Calculated properties

When AlAs4B2Ga (space group Ima2) is calculated with GGA-PBEsol, the E_f is 0.02 eV atom⁻¹. We ran GGA-PBEsol on F6Li2Mo (space group P312) and found that its E_f is -2.66 eV atom⁻¹. When As2BrClH4Hg2 (space group Pmm2) is calculated with rev-vdW-DF2, the E_f is -0.13 eV atom⁻¹. We ran MS2 on AlBaCuS3 (space group Cmcm) (remark: doubtful: it includes the strain energy of another functional's geometry) and found that its E_f is -1.24 eV atom⁻¹. When LiO2 (space group P42/mnm) is calculated with MACE-MPA-0 (machine-learned potential) (remark: doubtful: it relaxed to a cell whose proportions differ from the given one's by over 8%), the E_f is -0.92 eV atom⁻¹. We ran r2SCAN-L on CuFe (space group P4/mmm) and found that its E_f is 0.15 eV atom⁻¹. In the lab, CuFe (alloy, Fm-3m) shows a formation enthalpy of 25.99 kJ/mol (DSC heat of decomposition into Fe and Cu). When H12MgO9Te (space group R3) is calculated with HSE06, the E_f is -1.24 eV atom⁻¹. We ran rSCAN on FHLa2Te2 (space group P-6m2) and found that its E_f is -2.28 eV atom⁻¹. When InTe2 (space group P-3m1) is calculated with PET-OMAD-S (machine-learned potential) (remark: doubtful: it includes the strain energy of another functional's geometry), the E_f is -0.14 eV atom⁻¹. We ran HSE06 on Al3AsInSb3 (space group R3m) (remark: doubtful: it includes the strain energy of another functional's geometry) and found that its E_f is -0.32 eV atom⁻¹. When Cu2SSiTe3Zn (space group Pc) is calculated with r²SCAN, the E_f is -0.31 eV atom⁻¹. When CrNb2TaW4 (space group R-3m) is calculated with GAM, the E_f is 0.06 eV atom⁻¹.